Ti2ZrPb3O9 (P4/mmm) by SevenNet-0 (machine-learned potential) → volume 13.4 Å³/atom
Sn2CuAg2Ni3 (Pmm2), +2% biaxial strain in the (001) plane by r²SCAN → volume 14.8 Å³/atom
GaIn4P5 (I-4m2) by PET-OMAD-S (machine-learned potential) → volume 24.3 Å³/atom
Lu3Mn2Si3 (Cmcm) by GGA-PBE → volume 18.1 Å³/atom
MoSTe (R3m), at 1 GPa by PET-OMAD-S+D3(BJ) (machine-learned potential) → volume 18.8 Å³/atom
Ti3NbO8 (C2/m) by GFN1-xTB (tight binding) → volume 9.4 Å³/atom
ZrCaSi2 (Amm2), -1% biaxial strain in the (001) plane by PET-OMat-S (machine-learned potential) → volume 19.9 Å³/atom
Ta2O5 (tantalum pentoxide) (Pmmn), -1% biaxial strain in the (001) plane by CHGNet 0.3.0 (machine-learned potential) → volume 14.0 Å³/atom; vs expt.: unstrained Ta2O5 (Pmmm): volume = 12.73 Å³/atom (diffraction)